Calculated properties

Ru$_2$GdSi$_2$ (space group #139) by HSE06 => density of states within about 0.4 eV of the Fermi level 0.348 states/eV per atom, spin polarisation near the Fermi level -2.99 %, largest spin moment on one atom 7.134 μB [experiment: ordered moment 6.98 μB (for Gd, at 5 K, by neutron diffraction, on a powder)]
MgAs$_2$ (space group #98), Sc on the Mg site, site fraction 1/8 by HSE06 (remark: doubtful: it includes the strain energy of another functional's geometry) => substitution energy 0.1 eV
Sn5Ge9Si2 (space group Cm) by HSE03 => density of states within about 0.4 eV of the Fermi level 0.060 states/eV per atom
ordered Ba$_{0.5}$Sr$_{0.5}$BiO$_3$ (space group #8) by HSE06 (remark: doubtful: the cell and its end members may not have kept one structure) => energy of mixing from BaBiO3 and SrBiO3 in the C2/m structure 4.855 meV/atom
Ti$_2$C (space group #164) by vdW-DF3-opt2 => density of states within about 0.2 eV of the Fermi level 0.798 states/eV per atom, mean Fermi velocity 2.400 10⁵ m/s
epsilon-TiO, Pb on the Ti site (3-fold site), site fraction 1/18 by PBEsol => density of states within about 0.4 eV of the Fermi level 0.226 states/eV per atom
ordered In$_{0.6}$Al$_{0.4}$P$_{0.6}$Sb$_{0.4}$ (space group #8) by PET-MAD-S 1.6 (machine-learned potential) => shear modulus (Hill average) 30.33 GPa, Young's modulus (Hill average) 77.62 GPa, Poisson's ratio (Hill average) 0.280, Vickers hardness (empirical estimate) 4.580 GPa, longitudinal speed of sound in a polycrystal 4.657 km/s, transverse speed of sound in a polycrystal 2.576 km/s
Sc$_2$SbS (space group #166), Te on the S site, site fraction 1/7 by r2SCAN-L (remark: doubtful: it includes the strain energy of another functional's geometry) => substitution energy 1.6 eV
GeSi$_3$C (space group #8) by LDA => density of states within about 0.4 eV of the Fermi level 0.102 states/eV per atom
Ni2AuSn4 (space group R-3m), (11-20) surface, 10.5 Å film by LDA => work function 4.7 eV
ordered YSc$_{2.5}$In$_{0.5}$N$_4$ (space group #160), neutral Y monovacancy (site 2 of 2), 48-atom supercell, referenced to the pure elements by SOGGA (remark: doubtful: it includes the strain energy of another functional's geometry) => formation energy 8.8 eV
ScY$_3$O$_6$ (space group #36), neutral Sc monovacancy, 40-atom supercell, referenced to the pure elements by r2SCAN+D3(BJ) (remark: doubtful: it includes the strain energy of another functional's geometry) => formation energy 12.8 eV